First-principles data

At the LAK level, GdCd₄O₁₀B₃ (Cm) shows a mean atomic volume of 12 Å³/atom. In experiments on GdCd4O10B3 (Cm), the volume is 12.04 Å³/atom (293 K, diffraction).
At the PBE level, δ-MoN (P6₃mc) shows a spin moment per Mo atom of 0.00 μB.